Computed values

When Pt7Cu5 (P3m1, No. 156) is calculated with PET-OMat-S (machine-learned potential), the volume is 14 Å³/atom.
We ran PBEsol on KCoF3 (P4/mmm) (-0.75% uniaxial strain along [001]) and found that its volume is 13 Å³/atom. When unstrained KCoF3 (Pm-3m) is measured, the volume is 13.49 Å³/atom (diffraction).
When C2N2 (Pbca, No. 61) is calculated with r²SCAN+D3(BJ), the volume is 16 Å³/atom.
When ordered BaNa2SnSe0.5S2.5Te (Cm, No. 8) is calculated with PET-OMat-S+D3(BJ) (machine-learned potential), the volume is 27 Å³/atom.